Calculated properties

zircon-type neodymium chromate(V)
functional: r²SCAN
remark: 4f moments left out; the magnetic order is undecided
largest atomic moment: 0.76 μB
magnetisation: 0.14 T
lead of parallel spins over the best other order: 0.0 meV per magnetic atom
experiment: ordered moment = 0.66 μB (for Cr, at 2 K, by neutron diffraction, on a powder)

NaMg4Pd5 in P4/mmm
functional: PBEsol
calculated band gap: 0.00 eV

InTi in P4/mmm, no. 123
functional: r2SCAN+rVV10
magnetic moment: 0.00 μB/atom

TiCdLi2O4 in I-4m2, no. 119
functional: HSE06
calculated band gap: 2.99 eV